DFT results

a (110)-oriented TaIrZn<sub>2</sub> surface (space group F-43m) (slab thickness = 6.5 Å) was studied in HISS, where its theoretical band-gap energy equals 0.0 eV. An As-on-Ge substitution (As<sub>Ge</sub>) in Ta<sub>4</sub>AlGe (space group I422) (1 of 4 replaced) was studied in r2SCAN+SOC, where its average DOS within approximately ±0.4 eV of the Fermi level equals 0.541 states/eV per atom. Within HSE06+D3, a sheet of RhPCl2 (space group P3m1) (1 layer) is found to have a theoretical band-gap energy of 3.2 eV. Within r2SCAN+SOC, neutral antisite Al on the vanadium sublattice (Al<sub>V</sub>) (site 2 of 2) in V<sub>4</sub>InAlC<sub>2</sub> (space group P-6m2) (32-atom supercell, referenced to the pure elements) (remark: doubtful: it includes the strain energy of another functional's geometry) is found to have a formation enthalpy of 1.4 eV. Mn<sub>2</sub>Co<sub>3</sub>Ge (space group P-3m1) was studied in PBEsol+DMFT, where its highest long-lived on-site d-electron moment in the paramagnetic (PM) phase equals 3.360 μ_B and its largest equal-time local magnetic moment of any d shell equals 3.555 μ_B. Within r2SCAN+D4, a neutral Na-on-Al antisite in Na2H4AlO4Cl (space group P4/nmm) (48-atom cell) is found to have a total spin magnetic moment of the cell of 2 μ_B and a largest local spin magnetic moment μ<sub>spin</sub> of 0.190 μ_B. LaScNi<sub>2</sub>Si<sub>2</sub> (space group P-3m1) was studied in PET-OMat-S (machine-learned potential), where its formation enthalpy equals -0.8 eV/atom. Within MS0, CaIn3 (space group P63/mmc) is found to have an average DOS within approximately ±0.4 eV of the Fermi level of 0.489 states/eV per atom. A neutral Au vacancy (V<sub>Au</sub>) (site 1 of 3) in MnAu<sub>5</sub>Zn<sub>2</sub> (space group Pbam) (32-atom supercell, referenced to the pure elements) was studied in r2SCAN+rVV10 (remark: doubtful: it includes the strain energy of another functional's geometry), where its formation enthalpy equals 0.8 eV. Within SOGGA11, Pb substituting for Al in Ba2Al (space group I4/mmm) (1 in 9) (remark: doubtful: it relaxed to a cell whose proportions differ from the given one's by over 8%) is found to have an energy of substitution of -1.0 eV. Within DFT-r2SCAN, a neutral Nb vacancy (14-fold site) in TaNb2W2Mo (space group Amm2) (24-atom cell) is found to have an average outward displacement of the defect's nearest neighbors of -0.035 Å and a largest host-atom relaxation distance of 0.091 Å. A Sr-on-La substitution (Sr<sub>La</sub>) in La<sub>2</sub>Zn<sub>3</sub>GaGe<sub>4</sub> (space group C222) (1 of 6 replaced) was studied in DFT-PBEsol, where its lattice parameter along the a axis equals 6.383 Å, its b lattice parameter equals 6.387 Å, its unit-cell edge length c equals 9.702 Å, its average distance from the dopant site to its 18 nearest neighbors equals 3.403 Å and its change in cell volume per atom equals 0.401 %. Ag2ZnIn2S5 (space group Cm) was studied in PET-OMAD-S (machine-learned potential), where its lowest ω<sub>opt</sub>(Γ) (< 0 if imaginary) equals 32.44 cm⁻¹. Within DFT-HSE06, a Se-on-P substitution (Se<sub>P</sub>) in CaNi<sub>4</sub>AsP<sub>2</sub> (space group P4/mmm) (1 of 8 replaced) is found to have an average DOS within approximately ±0.4 eV of the Fermi level of 0.331 states/eV per atom. Within GFN1-xTB (tight binding), Ge<sub>3</sub>Si<sub>11</sub>C<sub>2</sub> (space group P1) is found to have an average DOS within approximately ±0.4 eV of the Fermi level of 0.144 states/eV per atom. A C-on-O substitution (C<sub>O</sub>) (4-fold site) in wolframite-type InVO<sub>4</sub> (1 of 32 replaced) was studied in DD-RSH-CAM (remark: doubtful: the cells may differ in a second way, such as a distortion that only some of them made, so their differences needn't come from the stated change), where its theoretical widest DOS gap near the Fermi level E<sub>F</sub> equals 2.929 eV and its theoretical E<sub>gap</sub> (HOMO-LUMO) equals 2.929 eV. The (110) surface of L10 CoNi (space group P4/mmm) (5.1 Å film) was studied in TM, where its average DOS within approximately ±0.2 eV of the Fermi level equals 1.140 states/eV per atom, its spin polarisation in the vicinity of the Fermi level equals -73.27 % and its largest local spin magnetic moment μ<sub>spin</sub> equals 1.993 μ_B. a (100)-oriented ScCuOS surface (space group P4/nmm) (slab thickness = 7.2 Å) was studied in DFT-r2SCAN (remark: doubtful: the cells may differ in a second way, such as a distortion that only some of them made, so their differences needn't come from the stated change), where its surface formation energy equals 0.8 J/m^2. Within HSE12s, a sheet of Cu2MoSe4 (space group I-42m) (4 layers) is found to have a theoretical direct band gap of 1.916 eV. Within PET-OMAD-S (machine-learned potential), Ba<sub>2</sub>Sr<sub>2</sub>Se<sub>3</sub>Te (space group I4/mmm) is found to have a formation enthalpy of -1.9 eV/atom. Within M06-SX, chalcopyrite AgInS2 (space group I-42d) is found to have a theoretical band-gap energy of 1.7 eV. In the lab, it shows a band gap of 1.86 eV (300 K, polarized electroreflectance). Within HISS, a (10-11)-oriented Au<sub>2</sub>Sn<sub>3</sub> surface (space group R-3c) (slab thickness = 11.7 Å) is found to have an average DOS within approximately ±0.2 eV of the Fermi level of 0.386 states/eV per atom. Within PET-OMat-S (machine-learned potential), a neutral Zr vacancy (next to 2 Ge and 4 Si) in Zr3GeSi (space group C2/m) (30-atom cell, from the pure elements) is found to have a formation enthalpy of 3.8 eV. Within DFT-HSE06, the (0001) surface of hexagonal YH3O3 (space group P63/m) (8.7 Å film) is found to have a CBM depth below vacuum of 1.1 eV. Within DFT-HSE06, Al<sub>11</sub>RhO<sub>18</sub> (space group Cm) (pair in the close arrangement) is found to have a lattice parameter along the a axis of 14.29 Å, a b lattice parameter of 8.802 Å, a unit-cell edge length c of 11.28 Å and a shortest Rh–Rh distance of 2.994 Å. Within DFT-HSE06, a (11-20)-oriented BaZrO<sub>3</sub> surface (space group R-3c) (slab thickness = 11.8 Å) is found to have a VBM depth below vacuum of 6.8 eV. a (001)-oriented VMo<sub>2</sub> surface (space group C2/m) (slab thickness = 17.4 Å) was studied in DFT-r2SCAN, where its surface formation energy equals 3.0 J/m^2. Within MACE-MPA-0 (machine-learned potential), V<sub>3</sub>Ag<sub>2</sub> (space group I4/mmm) (remark: doubtful: it relaxed to a cell whose proportions differ from the given one's by over 8%) is found to have a volume per atom of 15 Å3/atom. An Al-on-Co substitution (Al<sub>Co</sub>) (site 1 of 3) in RhCo<sub>7</sub> (space group P-6m2) (1 of 21 replaced) was studied in optB88-vdW (remark: doubtful: it includes the strain energy of another functional's geometry), where its energy of substitution equals -1.0 eV. TiNb3MoNi (space group I4/mmm) was studied in r2SCAN+rVV10, where its volume per atom equals 16 Å3/atom. Within DFT-PBEsol, a (11-20)-oriented Sc<sub>2</sub>AsSb surface (space group R-3m) (slab thickness = 3.9 Å) is found to have a VBM depth below vacuum of 4.6 eV. Within optB88-vdW, Br substituting for F (2-fold site) in NaAgTl2F6 (space group R3) (1 in 18) is found to have a theoretical widest DOS gap near the Fermi level E<sub>F</sub> of 1.665 eV and a theoretical E<sub>gap</sub> (HOMO-LUMO) of 1.665 eV.